Calculated properties

With LDA, we obtain for the (11-20) facet of TiAlO3 (space group R3c) (4.9 Å film) a magnetic moment per atom of 0.20 μB per atom.
Calculations on W substituting for Zr in Hf2ZrC3 (space group P-3m1) (1 in 4) with LDA yield a DOS near E_F (about ±0.4 eV) of 0.206 states/eV per atom.
Calculations on the (001) surface of InTe (space group Fm-3m) (15.7 Å film) with PBE yield a DOS near E_F (about ±0.2 eV) of 0.481 states/eV per atom.
Calculations on a 2D sheet of orthorhombic GeS (space group Pnma) (3 layers) with LDA yield an IP of 5.10 eV. Experimentally, GeS (orthorhombic (GeS-type, Pnma)) has an ionisation energy of 5.7 eV (photoemission).